Simulation summary

zincblende zinc sulfide (+1.5% (001) biaxial strain) was studied in Stillinger-Weber (force field), where its volume equals 20.0 Å³/atom. Experiment gives unstrained ZnS (F-43m) a volume of 19.09 Å³/atom (diffraction).
tungsten diphosphide (Cmc21, No. 36) (+1% (100) biaxial strain) was studied in CHGNet 0.3.0 (machine-learned potential), where its energy relative to the unstrained cell equals 0.755 meV/atom and its mean in-plane stress, positive in tension equals 0.864 GPa.
SiO2 (P6222) was studied in PBE+D3(BJ), where its formation energy equals -2.66 eV/atom. In the lab, SiO2 (α quartz, P3121) shows a formation enthalpy of -910 kJ/mol (298 K).
VWO4 (Cmmm, No. 65) was studied in DFT-PBE, where its density of states within about 0.2 eV of the Fermi level equals 0.425 states/eV per atom, its spin polarisation near the Fermi level equals 64.87 % and its largest spin moment on one atom equals 1.666 μB.
Within GW (G0W0 from PBE), barium oxide (P4/nmm, No. 129) is found to have a calculated band gap of 3.90 eV. Experiment gives BaO (NaCl structure, Fm-3m) a band gap of 3.98 eV (2 K, direct, at X).
LTO lanthanum cuprate was studied in SCAN, where its density of states within about 0.4 eV of the Fermi level equals 0.143 states/eV per atom.
Within DFT (LDA), tantalum nitride (P63/mmc, No. 194) (lattice fixed to that of MoN) is found to have a density of states within about 0.2 eV of the Fermi level of 0.274 states/eV per atom.
Within PET-OMat-S (machine-learned potential), W3Ge2Si4 (Cm) (+1.5% biaxial strain in the (100) plane) is found to have an energy relative to the unstrained cell of 9.054 meV/atom and a mean in-plane stress, positive in tension of 6.566 GPa.
Cu3Au-type PtNi3 was studied in DFT-PBE, where its lowest optical phonon at the zone centre (negative if imaginary) equals 149.4 cm⁻¹.
CdHgO2 (R3m, No. 160) was studied in DFT-PBEsol, where its density equals 8.422 g/cm³, its mean distance to the nearest neighbour equals 2.208 Å, its lattice constant a equals 3.631 Å, its lattice constant c equals 17.87 Å and its mean distance from the Cd site to its 4 nearest neighbours equals 2.200 Å.
Zn6S2Se3Te (P3m1, No. 156) was studied in PBE+D3(BJ)+U, where its calculated smallest direct gap equals 0.556 eV.
Sn2GeSiO8 (Cmm2, No. 35) (-3.6% (010) biaxial strain, out-of-plane dimension fixed) was studied in rigid-ion Morse (force field), where its energy relative to the unstrained cell equals 59.41 meV/atom and its mean in-plane stress, positive in tension equals -28.01 GPa.
Within PET-OMat-S (machine-learned potential), Al2NiNb (I-4m2, No. 119) is found to have a lowest optical phonon at the zone centre (negative if imaginary) of 140.4 cm⁻¹.
Within SevenNet-0+D3(BJ) (machine-learned potential), HfSi2N4 (Cc, No. 9) (2 GPa) is found to have a volume of 10.6 Å³/atom.
IrMoO5 (Amm2) was studied in DFT (LDA), where its density of states within about 0.2 eV of the Fermi level equals 0.260 states/eV per atom.
B2 RuTi (Pm-3m, No. 221) (2 GPa) was studied in DFT-r2SCAN, where its volume equals 14.3 Å³/atom. In the lab, RuTi (Pm-3m) at ambient pressure shows a volume of 14.47 Å³/atom (diffraction).